Calculations on Mg2Mn2S3Se [Cm, no. 8] with PBEsol yield a net magnetic moment μ of 0.00 Bohr magnetons per atom.

Calculations on TiVS2Se2 [P-6m2, no. 187] with r2SCAN+rVV10 yield a net magnetic moment μ of 0.17 Bohr magnetons per atom.

With TPSS, we obtain for NbFeIrNi [Pmmm, no. 47] a net magnetic moment μ of 0.42 Bohr magnetons per atom.

With r2SCAN, we obtain for MnNi3 [I4/mmm, no. 139] a net magnetic moment μ of 1.40 Bohr magnetons per atom. As measured, Ni0.75Mn0.25 (Pm-3m) has a saturation moment per atom of 1.02 μB (atomically ordered).

With r2SCAN+rVV10, we obtain for FePd2Ag [P4/mmm, no. 123] (remark: doubtful: it relaxed to a cell whose proportions differ from the given one's by over 8%) a net magnetic moment μ of 0.97 Bohr magnetons per atom.

With PBEsol, we obtain for CoPt4 [I4/mmm, no. 139] (+1.6% isotropic strain within the (001) plane) a net magnetic moment μ of 0.56 Bohr magnetons per atom.

Calculations on MnNi5Fe2 [I4/mmm, no. 139] with PBEsol yield a net magnetic moment μ of 1.41 Bohr magnetons per atom.

Calculations on Ti2FeIr2PdZnGa [I2_12_12_1, no. 24] (+2.4% [100] uniaxial strain) with PBEsol yield a net magnetic moment μ of 0.02 Bohr magnetons per atom.

Calculations on Pt3Ni [P4/mmm, no. 123] (+1.6% [001] uniaxial strain) with vdW-DF-C09 yield a net magnetic moment μ of 0.32 Bohr magnetons per atom.

Calculations on hexagonal MnNiSi with LDA yield a net magnetic moment μ of 0.63 Bohr magnetons per atom. In experiments on MnNiSi (Pnma), the saturation moment per atom is 0.8733 μB (saturation magnetization).

With N12, we obtain for FePt5 [Cmmm] (spins alternating (001) planes) a net magnetic moment μ of 0.00 Bohr magnetons per atom.

With PBEsol, we obtain for PrCuO3 [R-3c, no. 167] (strained +1.12% in shear between [11-20] and [0001]) a net magnetic moment μ of 0.30 Bohr magnetons per atom.

Calculations on Ba3SrTi4O10 [I4/mmm] with r2SCAN+SOC yield a net magnetic moment μ of 0.03 Bohr magnetons per atom.

With r2SCAN+rVV10, we obtain for C12H24MnN6O2S4 [P21/c] a net magnetic moment μ of 0.10 Bohr magnetons per atom.

With HSE06, we obtain for MnPd8 [I4/mmm, no. 139] (AFM stacking of FM (001) layers) a net magnetic moment μ of 0.00 Bohr magnetons per atom.

With PBEsol, we obtain for Rh5Ni2 [I4/mmm, no. 139] (remark: doubtful) a net magnetic moment μ of 0.12 Bohr magnetons per atom.

Calculations on Ca2Co2CuO5 [Amm2] (+2% biaxial strain in the (001) plane) with v2-sregTM (remark: doubtful: the result may owe much to the strain of another method's geometry) yield a net magnetic moment μ of 0.41 Bohr magnetons per atom.

Calculations on Co2Pt2Ni3 [R-3m, no. 166] (-2.4% [1-100] uniaxial strain) with r2SCAN yield a net magnetic moment μ of 0.95 Bohr magnetons per atom.

Calculations on Fe5Si [Cmmm, no. 65] with MVS yield a net magnetic moment μ of 2.05 Bohr magnetons per atom.

With LDA, we obtain for MnFe5CoNi [Immm, no. 71] (+3% isotropic strain within the (001) plane) a net magnetic moment μ of 1.98 Bohr magnetons per atom.

Calculations on LaCrO4 [I4_1/a, no. 88] (same cell size and shape as LaMoO4) with PBEsol yield a net magnetic moment μ of 0.17 Bohr magnetons per atom.

With HSE06, we obtain for CoOF [P4_12_12, no. 92] (↑↓↑↓ spin order) a net magnetic moment μ of 0.00 Bohr magnetons per atom.

With r2SCAN+SOC, we obtain for KPrS2 [R-3m] a net magnetic moment μ of 0.50 Bohr magnetons per atom.

Calculations on FeMnNi3 [Cmcm, no. 63] with r2SCAN yield a net magnetic moment μ of 1.80 Bohr magnetons per atom.